DFT results

According to HSE06@PBE, Ga₂AlN₃ [I-4m2] has a calculated smallest direct gap of 3.774 eV. Measurements on Ga2AlN3 (alloy, P63mc) find a band gap of 4.09 eV (film, photoluminescence peak).

At the GW (G0W0@PBE) level, ordered W₀.₅Mo₀.₅S₀.₅Te₁.₅ [P3m1] shows a calculated smallest direct gap of 1.028 eV.

At the r2SCAN+rVV10 level, InAlN2 [P3m1] (+1.5% biaxial strain in the (0001) plane, other dimensions held) shows a calculated smallest direct gap of 1.329 eV. In the lab, Al0.5In0.5N (alloy, wurtzite, P63mc) shows an optical gap of 2.56 eV (film, sputtered on sapphire, degenerate n-type 10^20-10^21 cm-3, Burstein-Moss shifted).

According to PBE, CrO₃ [Ama2] has a calculated smallest direct gap of 2.038 eV. Experimentally, CrO3 (Ama2) has an optical gap of 2.0 eV.

According to HSE06@PBE, Ruddlesden-Popper Sr₂ZrO₄ [I4/mmm] (-0.5% uniaxial strain along [110]) has a calculated smallest direct gap of 5.327 eV.

At the r²SCAN level, In2AlP2As [P3m1] (at 1.5 GPa) shows a calculated smallest direct gap of 1.232 eV.

At the PBE0 level, Al2AsSb [Pmn21] (on the lattice of Ga2AsSb) shows a calculated smallest direct gap of 2.249 eV.

According to HSE03, Pb₇S₄Se₃ [R-3m] has a calculated smallest direct gap of 0.587 eV.

According to PBE, Mg₂ZnO₃ [P-3m1] (+0.8% uniaxial strain along [1-100]) has a calculated smallest direct gap of 2.935 eV.

At the GW (G0W0@LDA) level, AgH [P6₃mc] shows a calculated smallest direct gap of 2.631 eV.

According to WC, GaAl3O6 [R-3] (+2% biaxial strain in the (0001) plane, other dimensions held) has a calculated smallest direct gap of 4.320 eV. Experiment gives GaAl3O6 (alloy, R-3c) a band gap of 7.88 eV (film, XPS energy-loss onset).

At the rev-vdW-DF2 level, B₆N₅Sb [P-62m] (remark: doubtful: the gap is so narrow that the bands may be crossed or inverted) shows a calculated smallest direct gap of 0.042 eV.

At the r²SCAN level, Ge₂SnC₃ [P3m1] shows a calculated smallest direct gap of 0.616 eV.

At the PBEsol level, ZnIn2SiO6 [R-3] shows a calculated smallest direct gap of 1.544 eV.

According to rSCAN, CsLaCl4 [R-3m] has a calculated smallest direct gap of 4.630 eV.

According to r²SCAN, LiBiO3 [R-3c] has a calculated smallest direct gap of 1.240 eV. In the lab, LiBiO3 (Pccn) shows an optical gap of 1.7 eV (diffuse reflectance).

According to HSE06, SrHfS₃ [P3m1] has a calculated smallest direct gap of 2.522 eV.

According to HSE06, ordered MnPS₁.₅Se₁.₅ [R3] (+1% biaxial strain in the (0001) plane, other dimensions held) has a calculated smallest direct gap of 2.634 eV and a largest spin moment on one atom of 4.474 μB. Experiment gives unstrained MnPS1.5Se1.5 (alloy, layered rhombohedral, MnPSe3 type, R-3) an ordered moment of 4.37 μB (for Mn, 15 K, neutron magnetic PDF).

According to MS2, alpha-quartz SiO₂ (-1.5% biaxial strain in the (0001) plane, other dimensions held) has a calculated smallest direct gap of 6.471 eV. Experiment gives unstrained SiO2 (P42/mnm) an optical gap of 8.75 eV (single crystal, 290 K, optical absorption threshold).

According to HSEsol, diamond cubic Si [Fd-3m] has a calculated smallest direct gap of 3.314 eV. Measurements on it find a smallest direct gap of 3.4 eV (298 K, at Γ).

According to HSE06, Ga₂NP [P-4m2] has a calculated smallest direct gap of 1.303 eV.

According to r2SCAN+D3(BJ), GaScO₃ [Cm] (on the lattice of GaAlO3) has a calculated smallest direct gap of 3.877 eV.

At the HSE03 level, HfZrTi2O8 [Amm2] shows a calculated smallest direct gap of 3.680 eV.

According to r²SCAN, KRbSn2I6 [P4/mmm] has a calculated smallest direct gap of 0.572 eV.